DFT results

We ran PET-OMAD-S (machine-learned potential) on Al2In3NP4 (R3m, no. 160) and found that its G_H is 35.25 GPa, its Young's modulus (Voigt–Reuss–Hill average) is 92.04 GPa, its Poisson's ratio (Hill) is 0.305, its Vickers hardness (empirical model) is 5.323 GPa, its speed of sound (longitudinal, polycrystalline) is 5.472 km/s and its isotropic aggregate V_S is 2.896 km/s.

When wurtzite GaAs (P63mc) is calculated with PBEsol+D3(BJ), the volume per atom is 22.0 Å³/atom. As measured, GaAs (F-43m) has a volume of 22.59 Å³/atom (diffraction).

When ZrFe2BaO6 (P4/mmm, no. 123) is calculated with LAK, the DOS within ~0.2 eV of E_F is 0.315 states/eV per atom, the spin polarization P close to the Fermi level is -37.53 % and the maximum spin magnetic moment on a single atom is 3.999 μ_B.

We ran BLYP on NiAs-type CrTe (P63/mmc) (-1.2% biaxial strain in the (11-20) plane) and found that its DOS within ~0.2 eV of E_F is 0.718 states/eV per atom, its spin polarization P close to the Fermi level is 34.09 % and its maximum spin magnetic moment on a single atom is 3.118 μ_B. Measurements on unstrained CrTe (NiAs type, P63/mmc) find an ordered moment of 2.45 μB (for Cr).